HSE06, on the structure from r²SCAN, of the electrons alone, at long wavelengths gives Sr2HfO4 [P42/ncm] a HSE06-calculated refractive-index anisotropy Δn of 0.002 and a HSE06 refractive index of 1.893.
HSE06, on the structure from r²SCAN, of the electrons alone, at long wavelengths gives O₈Ta₂Zn₃ [C2/c, no. 15] a HSE06-calculated refractive-index anisotropy Δn of 0.067 and a HSE06 refractive index of 1.965.
HSE06, on the structure from r²SCAN, of the electrons alone, at long wavelengths gives Bi₂GeO₅ [Cmc2₁, no. 36] a HSE06-calculated refractive-index anisotropy Δn of 0.086 and a HSE06 refractive index of 2.149.
HSE06, on the structure from r²SCAN, of the electrons alone, at long wavelengths predicts that BaF₁₁Y₃ [P1̄, no. 2] has a HSE06-calculated refractive-index anisotropy Δn of 0.022 and a HSE06 refractive index of 1.550.
HSE06, on the structure from r²SCAN, of the electrons alone, at long wavelengths predicts that Sc(OH)3 [R-3] has a HSE06-calculated refractive-index anisotropy Δn of 0.002 and a HSE06 refractive index of 1.709.
HSE06, on the structure from r²SCAN, of the electrons alone, at long wavelengths predicts that Sr4BiAsO [I4mm] has a HSE06-calculated refractive-index anisotropy Δn of 0.082 and a HSE06 refractive index of 2.693.
HSE06, on the structure from r²SCAN, of the electrons alone, at long wavelengths gives ZrSi2O6 [C2/c] a HSE06-calculated refractive-index anisotropy Δn of 0.052 and a HSE06 refractive index of 1.696.
HSE06, on the structure from r²SCAN, of the electrons alone, at long wavelengths predicts that ThSiO4 [I41/amd] has a HSE06-calculated refractive-index anisotropy Δn of 0.059 and a HSE06 refractive index of 1.833. In experiments on it, the refractive index is 1.8 (tetragonal, single value listed).
HSE06, on the structure from r²SCAN, of the electrons alone, at long wavelengths gives wurtz-stannite CdGeLi₂S₄ a HSE06-calculated refractive-index anisotropy Δn of 0.107 and a HSE06 refractive index of 2.095.
HSE06, on the structure from r²SCAN, of the electrons alone, at long wavelengths predicts that AlGeSe [R-3m] has a HSE06-calculated refractive-index anisotropy Δn of 0.507 and a HSE06 refractive index of 2.665.
HSE06, on the structure from r²SCAN, of the electrons alone, at long wavelengths gives calcite-type BO₃Sc a HSE06-calculated refractive-index anisotropy Δn of 0.082 and a HSE06 refractive index of 1.843. As measured, it has a refractive index of 1.872 (at 589 nm, greatest principal value, handbook value in mineralogists' notation).
HSE06, on the structure from r²SCAN+rVV10, of the electrons alone, at long wavelengths predicts that Ge₂S₂Se [Cc, no. 9] has a HSE06-calculated refractive-index anisotropy Δn of 0.572 and a HSE06 refractive index of 2.411.
HSE06, on the structure from r²SCAN, of the electrons alone, at long wavelengths gives SrCa(O2)2 [P4/mmm] a HSE06-calculated refractive-index anisotropy Δn of 0.085 and a HSE06 refractive index of 1.736.
HSE06, on the structure from r²SCAN+rVV10, of the electrons alone, at long wavelengths predicts that Cu₄HfTe₄ [I4̄2m, no. 121] has a HSE06-calculated refractive-index anisotropy Δn of 0.020 and a HSE06 refractive index of 2.923.
HSE06, on the structure from r²SCAN, of the electrons alone, at long wavelengths gives Na2ZrSe3 [C2/m] a HSE06-calculated refractive-index anisotropy Δn of 0.389 and a HSE06 refractive index of 2.492.
HSE06, on the structure from r²SCAN, of the electrons alone, at long wavelengths gives GeMgO₃ [Pbca, no. 61] a HSE06-calculated refractive-index anisotropy Δn of 0.016 and a HSE06 refractive index of 1.730. In the lab, GeMgO3 (phase not stated) shows a refractive index of 1.755 (at 589 nm, middle principal value).
HSE06, on the structure from r²SCAN, of the electrons alone, at long wavelengths gives Ti3GeO8 [Cmmm] a HSE06-calculated refractive-index anisotropy Δn of 0.195 and a HSE06 refractive index of 2.346.
HSE06, on the structure from r²SCAN+rVV10, of the electrons alone, at long wavelengths gives freieslebenite (AgPbS₃Sb) a HSE06-calculated refractive-index anisotropy Δn of 0.172 and a HSE06 refractive index of 3.029.
HSE06, on the structure from r²SCAN, of the electrons alone, at long wavelengths predicts that tetragonal CsN₃ has a HSE06-calculated refractive-index anisotropy Δn of 0.175 and a HSE06 refractive index of 1.588.
HSE06, on the structure from r²SCAN+rVV10, of the electrons alone, at long wavelengths predicts that BaTi2O5 [C2] has a HSE06-calculated refractive-index anisotropy Δn of 0.043 and a HSE06 refractive index of 2.135.
HSE06, on the structure from r²SCAN+rVV10, of the electrons alone, at long wavelengths predicts that AgAl₃As₂Te₂ [P4̄m2, no. 115] has a HSE06-calculated refractive-index anisotropy Δn of 0.054 and a HSE06 refractive index of 2.783.
HSE06, on the structure from r²SCAN, of the electrons alone, at long wavelengths gives beta-HfMo2O8 [C2/c] a HSE06-calculated refractive-index anisotropy Δn of 0.053 and a HSE06 refractive index of 2.048.
HSE06, on the structure from r²SCAN+rVV10, of the electrons alone, at long wavelengths gives Na₂PdS₂ [Cmc2₁, no. 36] a HSE06-calculated refractive-index anisotropy Δn of 0.848 and a HSE06 refractive index of 2.372.
HSE06, on the structure from r²SCAN+rVV10, of the electrons alone, at long wavelengths gives NaCl-type BaO a HSE06-calculated refractive-index anisotropy Δn of 0.000 and a HSE06 refractive index of 1.918. As measured, it has a refractive index of 1.98 (at 589 nm, made by fusion).